Ba2SrTi3O9 (space group Amm2) was studied in WC, where its mean electron effective mass equals 0.64 electron masses.

Experiment gives BaTiO3 (P4mm) an electron mass of 6.5 m_e (n-type). cubic perovskite barium titanate (ε_[110] = +0.5%, uniaxial) was studied in GLLB-SC, where its mean electron effective mass equals 0.76 electron masses.

Within PW91, HfPtSi2 (space group Pmn21) (-1.2% biaxial strain in the (001) plane) is found to have a density of states within about 0.2 eV of the Fermi level of 0.299 states/eV per atom.

Ba3LuV4O12 (space group R-3m) was studied in PBE+U, where its largest spin moment on one atom equals 1.790 μB.

Within DFT-LDA, Y4As2Te3 (space group P-6m2) is found to have a calculated band gap of 0.0 eV.

NaFe5O8 (space group R-3m) was studied in PBE+U, where its lattice constant a equals 6.020 Å and its lattice constant c equals 14.89 Å.

half-Heusler ScNiSb (space group F-43m) was studied in GGA-PBEsol, where its bulk modulus equals 115 GPa.

When InP (P63mc) is measured, the band gap is 1.42 eV (nanostructure, 300 K, photoluminescence). Within r²SCAN, WZ indium phosphide (ε_[0001] = +1%, uniaxial) is found to have a calculated smallest direct gap of 1.018 eV.

HfTaSi4 (space group F222) was studied in PET-OMAD-S (machine-learned potential), where its bulk modulus equals 156 GPa.

Within CHGNet 0.3.0 (machine-learned potential), Ga2AlAs3 (space group Imm2) (remark: without LO-TO splitting) is found to have a highest zone-center phonon frequency of 207 cm⁻¹.

Ti2CoSi (space group F-43m) was studied in DFT-LDA, where its net magnetic moment equals 0.7 μB per atom.

Within GGA-PBEsol, Mo2Pt (space group R32) is found to have a volume of 15 Å³ per atom.

Hf4WSi5 (space group R-3m) was studied in GGA-PBE (remark: doubtful: it includes the strain energy of another functional's geometry), where its formation energy equals -0.3 eV per atom.

Within r²SCAN, double perovskite Rb2AgSbCl6 is found to have a density of 3.407 g/cm³, a mean distance to the nearest neighbour of 2.864 Å, a lattice constant a of 10.61 Å and a mean distance from the Ag site to its 6 nearest neighbours of 2.669 Å.

Within GGA-PBE, WTa3N4 (space group P-3m1) (using the WMo3N4 cell parameters) is found to have a density of states within about 0.2 eV of the Fermi level of 0.223 states/eV per atom.

Within PET-OMAD-S (machine-learned potential), delafossite AgInO2 (space group R-3m) (-3.6% biaxial strain in the (10-10) plane, other dimensions held) is found to have an energy relative to the unstrained cell of 42.97 meV/atom and a mean in-plane stress, positive in tension of -14.30 GPa.